Calculated properties

DFT-PBEsol gives a neutral S vacancy defect (VS) in millerite (NiS) (R3m, No. 160) (supercell size: 30 atoms) a DOS within ~0.4 eV of EF of 0.553 states/eV per atom.

PET-MAD-S 1.6 (machine-learned potential) predicts that the (11-20) surface of Al5P3N2 (R3m) (7.2 Å film) has a surface energy per unit area of 0.54 J m-2.

PBE0@PBE gives α-Al2O3 (R-3c, No. 167) a computed largest energy gap near the Fermi level of 8.695 eV and a computed HOMO-LUMO gap of 8.695 eV. When it is measured, the band gap is 8.8 eV (α, 300 K).

PBE+D3 predicts that ordered In0.2Ga0.4Al0.4As0.8P0.2 (Cm, No. 8) (remark: doubtful: it includes the strain energy of another functional's geometry) has a ΔE_mix vs. Cm InGa2Al2As5 and Cm InGa2Al2P5 of 6.575 meV atom⁻¹.

DFT-PBEsol gives Ge on the As site (GeAs) (site 1 of 2) in As2Ga3Sb (P3m1, No. 156) (on 1 of 8 sublattice sites) a unit-cell edge length a of 4.110 Å, a unit-cell parameter c of 10.16 Å, a doped-site bond distance d_avg, averaged over the 4 nearest neighbours of 2.434 Å and a volume change per atom of -0.440 %.

PBE+D3(BJ) gives a sheet of CaHBr (P4/nmm) (3 layers) an EA of 2.75 eV.

PET-OMat-S+D3(BJ) (machine-learned potential) predicts that a (0001) slab of phenacite-type Ge3N4 (7.7-Å-thick slab) has a surface energy per unit area of 2.26 J m-2.

DFT-PBE gives the (11-20) surface of PtCoOSe (R3m) (6.3 Å film) an average nearest-neighbour interatomic distance of 1.997 Å, a film thickness (nucleus to nucleus) of 5.211 Å and a min. internuclear distance of 1.806 Å.

DFT-PBEsol gives a neutral Al-on-Ag antisite defect (AlAg) in Ag-Al compound AgAl (P-6m2, No. 187) (Al-rich limit, 36-atom supercell) (remark: doubtful: it includes the strain energy of another functional's geometry) a defect formation enthalpy ΔHf of 0.70 eV.

DFT-PBEsol gives a neutral Si-on-Sn antisite defect (SiSn) in CGe3Si3Sn (Pmm2, No. 25) (supercell size: 32 atoms) a DOS within ~0.4 eV of EF of 0.167 states/eV per atom.

DFT (LDA) gives a freestanding sheet of alpha-OSn (P4/nmm, No. 129) (3-layer) an EA of 4.26 eV. In the lab, OSn (P4/nmm) shows an electron affinity of 3.8 eV (printed film about 4 nm thick, UPS).

DFT-PBE gives a (11-20) slab of lead tin selenide (Pb4SnSe5) (R-3m, No. 166) (6.6-Å-thick slab) an EA of 3.97 eV.

DFT-PBEsol predicts that the (110) surface of zinc-blende GaN (F-43m) (6.4 Å film) has an EA of 4.22 eV. In experiments on GaN (wurtzite, P63mc), the electron affinity is 4.2 eV.

DFT-PBE gives a neutral Al vacancy defect (VAl) in Li-Ag-Al compound LiAg2Al (Fm-3m, No. 225) (supercell size: 32 atoms, reference: pure elements) a defect formation enthalpy ΔHf of 1.30 eV.

DFT-PBE predicts that a (110) slab of nickel mercury silicide (Ni2HgSi) (P4/mmm, No. 123) (12.1-Å-thick slab) has a surface energy per unit area of 0.89 J m-2.

HSE06@PBE predicts that a freestanding sheet of ordered Sn0.5Ge0.5S0.5Se0.5 (P2_1/m, No. 11) (layer count 1) has a computed bandgap energy of 1.47 eV.

DFT-PBE gives titanium vanadium tungsten silicide (Ti6VW3Si6) (P312, No. 149) a ΔE_mix vs. P63/mcm Ti3V2Si3 and P63/mcm Ti3W2Si3 of -6.995 meV atom⁻¹.

DFT-r2SCAN gives hafnium molybdenum nitride (HfMoN2) (P-6m2, No. 187) a DOS within ~0.4 eV of EF of 0.394 states/eV per atom.

DFT-PBE gives a (110) slab of rock-salt NTi (Fm-3m, No. 225) (10.5-Å-thick slab) a surface energy per unit area of 2.64 J m-2.

DFT (LDA) gives Cs2F2GaH4Li (C2/m, No. 12) a formation energy per atom of -1.24 eV/atom.

DFT-PBEsol gives ordered In0.5Ga0.375Al0.125N (Cm, No. 8) a unit-cell edge length a of 12.34 Å, a lattice parameter b of 3.335 Å and a unit-cell parameter c of 11.63 Å.

DFT (LDA) predicts that Ga3AlAs2Sb2 (P3m1) has a unit-cell edge length a of 4.123 Å and a unit-cell parameter c of 13.58 Å.

MACE-MPA-0 (machine-learned potential) gives the (001) surface of MnWO4 (P2/c) (7.5 Å film) a surface energy per unit area of 1.06 J m-2.

PBE+D3(BJ) predicts that MoNbSSe3 (P3m1, No. 156) (remark: doubtful) has a DOS within ~0.4 eV of EF of 0.377 states/eV per atom.

DFT-HSE06 gives a (100) slab of ordered Hf0.5Ti0.5O2 (Pmn2_1, No. 31) (3.9-Å-thick slab) a computed lowest direct bandgap of 5.911 eV.

HSE06@PBE gives a sheet of Mo2S3Se (C2/m) (3 layers) a computed bandgap energy of 1.50 eV. Experiment gives Mo2S3Se (alloy, P63/mmc) an optical gap of 1.79 eV (1 layer, photoluminescence).

DFT-PBEsol gives ordered In0.5Al0.5N (R3m, No. 160) a cell volume per atom of 12.9 Å³ per atom.

DFT-HSE06 gives a freestanding sheet of ordered BiSbSe0.5S0.5Te2 a computed bandgap energy of 1.27 eV.

PET-OMAD-S (machine-learned potential) gives a neutral Ge vacancy (site 4 of 5) in Ge5Si11 (Pm) (32-atom cell, Ge-rich) (remark: doubtful: the cell, or its vacuum, may be too small for this result) a defect formation enthalpy ΔHf of 2.48 eV.

AM05 gives a (101) slab of Ni-Ru compound NiRu (P4/mmm, No. 123) (17.0-Å-thick slab) (remark: doubtful: it includes the strain energy of another functional's geometry) a surface energy per unit area of 2.53 J m-2.

DFT-r2SCAN gives a (110) slab of cubic AlCs3F6 (6.5-Å-thick slab) an ionization potential of 6.57 eV.

DFT-PBEsol predicts that dreyerite (BiO4V) has a formation energy per atom of -2.05 eV/atom.